Benchmark for Cr2GeC MAX phase

Shear modulus. Experiment gives 80 GPa (211 MAX phase). Calculations give 87.6 GPa with PBE, 82.6 GPa with r2SCAN, 84.3 GPa with RPBE, 85.3 GPa with revPBE, 89.8 GPa with vdW-DF3-opt2, 89.8 GPa with rev-vdW-DF2, 91.3 GPa with PBEsol, 105 GPa with HSE06+D3, 98.8 GPa with r²SCANh, 92.9 GPa with vdW-DF-cx, 102 GPa with HSEsol, 91.7 GPa with AM05, 95.6 GPa with LDA and 99 GPa with HSE06.

Density. In the lab it is 6.86 g/cm³ (H-phase, x-ray density) and 6.88 g/cm³ (theoretical density from lattice parameters). Calculations give 6.94 g/cm³ with PBE, 7.22 g/cm³ with PBEsol and 6.57 g/cm³ with r2SCAN.

Lattice constant c. In the lab it is 12.101 Å (powder, X-ray diffraction). Calculations give 11.88 Å with vdW-DF-cx, 11.92 Å with r²SCAN+D4, 11.93 Å with r²SCAN+rVV10, 11.9 Å with r²SCAN+D3, 12.45 Å with PBE0, 11.91 Å with optB86b-vdW, 11.9 Å with PBE+D3, 11.77 Å with LDA, 12.44 Å with HSE06, 11.87 Å with revPBE+D3, 11.88 Å with PBEsol, 12.03 Å with SCAN, 12.04 Å with r2SCAN and 12 Å with PBE.